lithium metaarsenite (LiAsO2) (P4mm), in the LiSbO2 lattice by GGA-PBE => theoretical minimum vertical band gap 1.669 eV
Mn2Ir4HgGe (R-3m) by GGA-PBE => net magnetic moment μ 1.02 μB per atom
In3GaO6 (R3), +2.25% shear deformation between [0001] and [11-20] by PET-MAD-S 1.6+D3(BJ) (machine-learned potential) => elastic strain energy 1.324 meV/atom, shear stress σs 1.621 GPa
W3MoO8, atomically thin sheet by HSE06@PBE => ionization energy 6.78 eV
Si4GeC3 (P-43m), -2% biaxial strain in the (110) plane by GGA-PBE => theoretical band gap Eg 0.00 eV
2H-zinc monoselenide, -0.75% equibiaxial strain in (0001) by GGA-PBEsol (remark: doubtful) => relative permittivity εr (electronic contribution, averaged over directions) 7.230, n∞ (orientational average) 2.689; vs experimental value: unstrained ZnSe (F-43m): electronic permittivity 5.9, refractive index 2.4 (mean value)
α-molybdenum diboride (P6/mmm) by revTPSS => density of states N(E) averaged over approximately EF ± 0.2 eV 0.491 states/eV per atom, mean Fermi velocity ⟨vF⟩ 6.465 10⁵ m/s
Li4Cu3FeF12 (P-1) by PBE+U => cell volume per atom 10.9 A^3/atom
Hf3NbTi2C6 (C2/m), +0.5% equibiaxial strain in (001) by GGA-PBE => maximum first-shell Ti–neighbour separation r_max 2.247 Å, lattice strain perpendicular to the (001) planes -0.267 %
InAlO3 (R3) by PBEsol+D3 => theoretical minimum vertical band gap 2.350 eV
Sr2HfSnO6 (P4/mmm) by GGA-PBEsol => length of lattice vector a 4.096 Å, c-axis lattice parameter 8.130 Å, ρ 6.919 g/cm³, mean distance to the closest neighbouring atom 2.201 Å
wurtzite zinc monoxide (P63mc), uniaxial strain ε = -1.2% along [0001] by CHGNet 0.3.0 (machine-learned potential) => cell volume per atom 12.3 A^3/atom; vs experimental value: unstrained ZnO (P63mc): volume 11.90 Å³/atom (293 K, diffraction)
HfTi3N4 (Cmmm), +3% equibiaxial strain in (100) by r2SCAN meta-GGA => density of states N(E) averaged over approximately EF ± 0.2 eV 0.425 states/eV per atom, elastic strain energy 31.11 meV/atom, mean in-plane stress σ∥ (positive = tensile) 16.05 GPa
K2AgFeF6 (Fm-3m) by GGA-PBEsol => net magnetic moment μ 0.50 μB per atom
WVO4 (Cmmm), -0.5% equibiaxial strain in (010) by MACE-MPA-0 (machine-learned potential) (remark: doubtful: it relaxed to a cell whose proportions differ from the given one's by over 8%) => cell volume per atom 11.5 A^3/atom
NbVO5 (Cm), -1.6% equibiaxial strain in (001) by GGA-PBEsol => maximum first-shell Nb–neighbour separation r_max 2.278 Å, lattice strain perpendicular to the (001) planes 1.724 %
SiGe (P2/c) by GGA-PBEsol => enthalpy of formation 0.18 eV atom⁻¹
BaCdBiF (P4/nmm) by r2SCAN meta-GGA (remark: doubtful: it includes the strain energy of another functional's geometry) => enthalpy of formation -1.95 eV atom⁻¹
CoPt2NiSi4 (Pm) by PET-OMat-S (machine-learned potential) => enthalpy of formation -0.59 eV atom⁻¹
SrCaTi2O6 (Amm2) by r2SCAN meta-GGA => ρ 4.505 g/cm³, length of lattice vector a 7.735 Å, unit cell dimension b 5.496 Å, c-axis lattice parameter 5.540 Å
ScGe2SbTe5 (P3m1) by r2SCAN meta-GGA => effective mass of electrons 0.21 m₀
In7GaTeSe7 (P3m1) by vdW-DF-C09 => cell volume per atom 29.2 A^3/atom
gallium monoarsenide (GaAs) (P63/mmc) by GGA-PBE => cell volume per atom 20.4 A^3/atom; vs experimental value: GaAs (F-43m): volume 22.59 Å³/atom (diffraction)
fluorite silicon(IV) oxide by GGA-PBE => total-energy difference E − E_C2/c 1232 meV/atom